Calculated properties

| crystal | space group | theory | atomic volume [A^3/atom] | measured |
|---|---|---|---|---|
| Mo2Mn4Ga3C3 | C2/c | DFT (r2SCAN) | 12.3 | - |
| Hg7SnP4Br6 | P213, No. 198 | r2SCAN+rVV10 | 27.4 | volume 27.06 Å³/atom (diffraction) |
| Cr2Pt9Sb | P4/mmm, No. 123 | DFT (r2SCAN) | 15.4 | - |
| TiAu6In | C2/m | DFT (r2SCAN) | 17.6 | - |